At the r2SCAN level, As on the Ge site (As$_{\mathrm{Ge}}$) in Ca$_{3}$IrIn$_{3}$Ge$_{2}$ (space group P31m) (1/6 substitution) shows an a-axis lattice constant of 7.375 Å, a c-axis length of 4.353 Å, a ⟨d⟩ from the doped site to its 9 NNs of 3.038 Å and a volumetric strain based on volume per atom of 0.097 %. According to r2SCAN, LiCaSb (space group Pnma) has an a-axis lattice constant of 7.661 Å, a unit-cell parameter b of 4.634 Å and a c-axis length of 8.334 Å. In the lab, it shows a = 7.643, b = 4.632, c = 8.292 Å (on the paper's own axes). At the r2SCAN level, Mg$_{9}$In$_{2}$Sn (space group P4/mmm) shows an a-axis lattice constant of 4.489 Å and a c-axis length of 13.23 Å. At the r2SCAN level, TiVInC (space group P6$_{3}$mc) shows an a-axis lattice constant of 3.073 Å and a c-axis length of 13.80 Å. According to r2SCAN+rVV10, Cl on the F site (Cl$_{\mathrm{F}}$) (3-fold site) in nickel tetrafluoride (space group P-1) (1/28 substitution) has an a-axis lattice constant of 3.064 Å, a unit-cell parameter b of 3.071 Å, a c-axis length of 7.919 Å, a ⟨d⟩ from the doped site to its 3 NNs of 2.311 Å and a volumetric strain based on volume per atom of 4.098 %. At the r2SCAN level, O on the N site (O$_{\mathrm{N}}$) (site 1 of 3) in TaNb$_{6}$C$_{2}$N$_{5}$ (space group P-6m2) (doped with 6.67% oxygen) shows an a-axis lattice constant of 2.977 Å, a c-axis length of 20.13 Å, a ⟨d⟩ from the doped site to its 6 NNs of 2.275 Å and a volumetric strain based on volume per atom of 0.118 %. According to r2SCAN, Se on the O site (Se$_{\mathrm{O}}$) (site 3 of 3) in La$_{3}$SnO$_{3}$ (space group P-1) (1/12 substitution) has an a-axis lattice constant of 4.018 Å, a unit-cell parameter b of 7.482 Å, a c-axis length of 11.54 Å, a ⟨d⟩ from the doped site to its 4 NNs of 2.904 Å and a volumetric strain based on volume per atom of 3.620 %. At the r2SCAN level, Ag$_{3}$ZnIn$_{3}$ (space group P6$_{3}$/mmc) (remark: doubtful: the k-mesh, or the interpolation on it, may be too coarse) shows an a-axis lattice constant of 8.577 Å and a c-axis length of 4.476 Å. At the r2SCAN+D3(BJ) level, HfVBr$_{6}$ (space group P-31m) shows an a-axis lattice constant of 6.618 Å and a c-axis length of 6.362 Å. According to r2SCAN, Co on the Pt site (Co$_{\mathrm{Pt}}$) in Pt$_{3}$Cu$_{5}$ (space group R-3m) (1/12 substitution) has an a-axis lattice constant of 5.354 Å, a c-axis length of 12.68 Å, a ⟨d⟩ from the doped site to its 12 NNs of 2.610 Å and a volumetric strain based on volume per atom of -0.977 %. At the r2SCAN level, Re on the Nb site (Re$_{\mathrm{Nb}}$) in L12 NbIr$_{3}$ (1/8 substitution) shows an a-axis lattice constant of 3.894 Å, a ⟨d⟩ from the doped site to its 12 NNs of 2.720 Å and a volumetric strain based on volume per atom of -0.428 %. According to r2SCAN, vanadium on the Mo site in o-MAX TiMo$_{2}$AlC$_{2}$ (doped with 25% vanadium) has an a-axis lattice constant of 2.978 Å, a c-axis length of 18.58 Å, a ⟨d⟩ from the doped site to its 3 NNs of 2.023 Å and a volumetric strain based on volume per atom of -1.524 %.